Simulation summary

Calculations on RuZr2N3 (P-3m1, No. 164) with SevenNet-l3i5 (machine-learned potential) (remark: without LO-TO splitting) yield a highest Γ-point phonon frequency of 469 cm-1. Calculations on zinc tin nitride (R3m, No. 160) with MACE-MPA-0 (machine-learned potential) (remark: without LO-TO splitting) yield a highest Γ-point phonon frequency of 605 cm-1. Calculations on bismuth manganite (R3, No. 146) with DFT-PBE (remark: not the ground state; without LO-TO splitting) yield a highest Γ-point phonon frequency of 557 cm-1. When BiMnO3 (monoclinic distorted perovskite, C2/c) is measured, the highest zone-centre phonon is 635 cm⁻¹ (single crystal, 300 K, Raman). With EAM (force field), we obtain for L10 NiCu (P4/mmm) (+3% biaxial strain in the (100) plane) (remark: without LO-TO splitting) a highest Γ-point phonon frequency of 246 cm-1. Calculations on Ga3NAs2 (I-4m2, No. 119) with PBE+D3(BJ) (remark: without LO-TO splitting) yield a highest Γ-point phonon frequency of 439 cm-1. Calculations on carbon (R-3m, No. 166) ((0001) in-plane biaxial strain of +2%, no out-of-plane cell relaxation) with rev-vdW-DF2 (remark: without LO-TO splitting) yield a highest Γ-point phonon frequency of 1464 cm-1. When unstrained C (diamond, Fd-3m) is measured, the highest zone-centre phonon is 1332 cm⁻¹ (single crystal, Raman). Calculations on rock-salt scandium nitride (uniaxial strain ε = +1.5% along [001]) with PET-MAD-S 1.6 (machine-learned potential) (remark: without LO-TO splitting) yield a highest Γ-point phonon frequency of 373 cm-1. Measurements on ScN (Fm-3m) find a highest zone-centre phonon of 340.7 cm⁻¹ (film, spectroscopic ellipsometry). Calculations on cubic strontium titanate (Pm-3m, No. 221) (uniaxial strain ε = -1% along [001]) with PET-OMat-S (machine-learned potential) (remark: without LO-TO splitting) yield a highest Γ-point phonon frequency of 525 cm-1. Experiment gives unstrained SrTiO3 (cubic perovskite, Pm-3m) a highest zone-centre phonon of 546.1 cm⁻¹ (single crystal, 300 K, FTIR reflectivity).